First-principles data

* ZrIr2Cu in P4/mmm: HSE06 volume 15 Å³/atom
* ordered In1.5Ga0.5BAs3 in P3m1: r²SCAN-L formation energy 0.0 eV/atom
* FrKI2 in R-3m: r²SCAN+rVV10 mean electron effective mass 0.33 m_e
* chalcopyrite zinc tin arsenide, +1% biaxial strain in the (001) plane: PBEsol energy relative to the unstrained cell 1.280 meV/atom, mean in-plane stress, positive in tension 0.833 GPa
* Mg3Se2Te in I-4m2: vdW-DF-C09 calculated band gap 2.1 eV
* FeAlGe in P4/nmm: PBEsol volume 14 Å³/atom
* InB3Sb2As2 in Amm2: r²SCAN lowest optical phonon at the zone centre (negative if imaginary) -26.09 cm⁻¹
* ScSnTe in P4/nmm, +1% biaxial strain in the (001) plane: PBEsol lattice constant a 4.092 Å, lattice constant c 8.785 Å, density 6.575 g/cm³, mean distance to the nearest neighbour 2.976 Å, shortest distance from Te to its first shell of neighbours 3.017 Å, longest distance from Te to its first shell of neighbours 3.053 Å
* ordered Al0.5In1.5SbBi in Fmm2: SCAN0 (remark: doubtful: it includes the strain energy of another functional's geometry) energy of mixing from In2SbBi and Al2SbBi in the P-4m2 structure 9.857 meV/atom
* Au5In in R32: PBEsol density of states within about 0.2 eV of the Fermi level 0.305 states/eV per atom, Drude plasma energy (mean over directions) 7.503 eV, Drude plasma energy (in the basal plane) 7.381 eV, Drude plasma energy (along c) 7.740 eV, resistivity times mean free path, ρλ (mean over directions) 10.31 10⁻¹⁶ Ω m², resistivity times mean free path, ρλ (in the basal plane) 10.52 10⁻¹⁶ Ω m²
* 2H-molybdenum ditelluride, +4.5% shear strain between [1-100] and [0001]: LDA (VWN) calculated band gap 0.7 eV; vs experiment: unstrained MoTe2 (2H, P63/mmc): band gap = 0.88 eV (300 K, infrared measurement at ambient conditions)
* LuRhH6 in R-3m: SG4 hole mass (harmonic mean over directions) 0.200 m_e, shear modulus (Hill average) 51.87 GPa, Young's modulus (Hill average) 130.8 GPa, elastic constant C11 184.0 GPa, elastic constant C12 50.38 GPa
* ordered MgSiP1.5Sb0.5 in C2: r²SCAN lowest optical phonon at the zone centre (negative if imaginary) 99.14 cm⁻¹
* Y2CN2O2 in P-3m1, +3% biaxial strain in the (0001) plane, other dimensions held: r²SCAN energy relative to the unstrained cell 19.59 meV/atom, mean in-plane stress, positive in tension 7.341 GPa
* SrGaTlS4 in P4/nbm: r²SCAN+D3(BJ)-ATM+SOC formation energy -1.1 eV/atom
* Sr3V2O8 (strontium orthovanadate) in R-3m: vdW-DF2 volume 15 Å³/atom; vs experiment: volume = 14.10 Å³/atom (diffraction)
* ordered HgAl1.5Ga0.5Se2 in Cm: PBEsol hole mass (harmonic mean over directions) 0.515 m_e, highest zone-centre vibration of the computed cell 447.6 cm⁻¹, energy of mixing from HgGa2Se2 and HgAl2Se2 in the C2/m structure -5.369 meV/atom
* Th2N2Se in P-3m1, -1% uniaxial strain along [1-100]: HISS+SOC calculated smallest direct gap 2.875 eV
* ZrNi4Cu in F-43m: MACE-MPA-0 (machine-learned potential) lowest optical phonon at the zone centre (negative if imaginary) 107.3 cm⁻¹
* SrAu2GeS2Se2 in C2: r²SCAN volume 26 Å³/atom
* 1T-niobium ditelluride, -1% uniaxial strain along [1-100]: rev-vdW-DF2 volume 28 Å³/atom; vs experiment: unstrained NbTe2 (C2/m): volume = 26.20 Å³/atom (diffraction)
* Sc2SiO5 (scandium oxyorthosilicate) in Cmc2_1: LDA (remark: doubtful: it includes the strain energy of another functional's geometry) formation energy -3.6 eV/atom
* In2Ga3AlNP5 in Cm: r²SCAN0 calculated band gap 1.3 eV
* Fe5Co in P-62m: RPA@PBEsol (remark: doubtful: it includes the strain energy of another functional's geometry) energy of mixing from Co and Fe in the P63/mmc structure 60.12 meV/atom
* V2Ru3Zn in P4/mmm, -1.6% uniaxial strain along [001]: AM05 calculated band gap 0.0 eV
* Sr3Mn2O8 in R-3m: LDA+U largest spin moment on one atom 1.746 μB
* Mg2Au3Sb in P-3m1: vdW-DF-cx volume 19 Å³/atom
* ordered Al0.75In0.25As in P-43m, at 1.5 GPa: r²SCAN static dielectric constant 11
* antiperovskite Sr3SnO in Pm-3m: BEEF-vdW lowest optical phonon at the zone centre (negative if imaginary) 76.21 cm⁻¹
* rutile SnO2 in P42/mnm, +1.2% uniaxial strain along [001]: rigid-ion Morse (force field) volume 12 Å³/atom; vs experiment: unstrained SnO2 (P42/mnm): volume = 11.92 Å³/atom (diffraction)
* ordered Ta1.5Nb0.5Mo in P4/mmm: SevenNet-0 (machine-learned potential) bulk modulus 230 GPa
* Ca2HfTaSb4 in P2/m: HSE06 formation energy -0.6 eV/atom